Calculated properties

Hf3ReSi3 (hafnium rhenium silicide) (space group Cmcm, orthorhombic)
functional: DFT (r2SCAN)
net magnetic moment: 0.00 μB per atom

Y2NiSi3 (space group P6/mmm)
functional: DFT (r2SCAN)
density: 4.81 g/cm³
energy above competing phases: -20 meV/atom
cohesive energy: 5.38 eV/atom
states at Fermi level: 0.37 per eV per atom

ScMgHfGaB5 (space group P-3m1)
functional: DFT (r2SCAN)
shear modulus: 108 GPa
Young's modulus: 263 GPa

Ba4Nb2O9 (space group P63/m)
functional: G0W0 from r2SCAN
calculated band gap by G0W0: 5.66 eV

Sr3ONF (105) surface (space group Imm2, orthorhombic)
functional: DFT (r2SCAN)
remark: may be polar
surface energy: 0.62 J/m²

Bi3Se2S2 (110) surface (space group C2/m, monoclinic)
functional: r2SCAN+rVV10
ionization potential: 4.77 eV

Mg5Bi2Te2 (space group P42/nmc)
functional: hybrid DFT (HSE06)
calculated band gap: 1.21 eV

In2Te5 (indium telluride) (space group I4/m, tetragonal)
functional: hybrid DFT (HSE06)
calculated least direct gap: 1.58 eV
calculated band gap with spin-orbit coupling: 1.46 eV

α-Rh2O3, ion: Cu, by: interstitial, directions: 1
functional: a learned potential (on structures that it relaxed and DFT didn't)
migration barrier for interstitial Cu along the easiest path, by a learned potential: 1.98 eV

Al5C3N (space group P6_3/mmc, hexagonal)
functional: r2SCAN+rVV10
shear modulus: 125 GPa
Young's modulus: 304 GPa

SmIrIn (space group Pnma), (210) surface
functional: DFT (r2SCAN)
adsorption energy of whole CH4 in r2SCAN: -0.24 eV

Cs7Zn12InSe16 (cesium zinc indium selenide) (space group P1, triclinic), (-111) surface plane
functional: r2SCAN+rVV10
surface energy: 0.37 J/m²

CaAu3Si (calcium gold silicide) (space group P4/nmm, tetragonal)
functional: DFT (r2SCAN)
calculated band gap: 0.00 eV

LiGdAg7Hg16Ga7S32 (space group P-42m, tetragonal)
functional: DFT (r2SCAN)
volume: 24.0 Å³ per atom

pyrite-type RhO2
functional: DFT (r2SCAN)
net magnetic moment: 0.26 μB per atom

K3Bi2SbSe6 (space group C2/m)
functional: r2SCAN+rVV10
formation energy: -0.88 eV per atom

Ba2CuAgAs2 (barium copper silver arsenide) (space group Pmma, orthorhombic)
functional: hybrid DFT (HSE06)
calculated least direct gap: 0.44 eV
calculated band gap with spin-orbit coupling: 0.34 eV

Zr2SiPSe2 (space group P-4m2, tetragonal)
functional: DFT (r2SCAN)
density: 5.46 g/cm³
energy above competing phases: 27 meV/atom
cohesive energy: 5.36 eV/atom
states at Fermi level: 0.22 per eV per atom

Li2O (lithium oxide) (space group P-31m, trigonal)
functional: DFT (r2SCAN)
volume: 9.2 Å³ per atom
experiment: Li2O (Fm-3m): volume 8.26 Å³/atom (diffraction)

Co2Sn3 (space group C2/c)
functional: DFT (r2SCAN)
net magnetic moment: 0.00 μB per atom

Ge2AsTe3 (110) surface (space group Immm, orthorhombic)
functional: r2SCAN+rVV10
surface energy: 0.17 J/m²

Mg-Cd-Al compound Mg13Cd4Al12 (space group I-43m, cubic)
functional: DFT (PBEsol)
density: 3.15 g/cm³
energy above competing phases: 57 meV/atom
states at Fermi level: 0.31 per eV per atom

InV3O8 (indium vanadium oxide) (space group P1, triclinic)
functional: r2SCAN+U
net magnetic moment: 0.17 μB per atom

BaZnOTe (space group P6_3mc, hexagonal), Cu(Zn)
functional: r2SCAN, against HSE06's band edges
defect's donor level, below the conduction-band bottom: 2.76 eV
defect's acceptor level, above the valence-band top: 0.81 eV
defect's deepest level, from the nearer band edge: 0.81 eV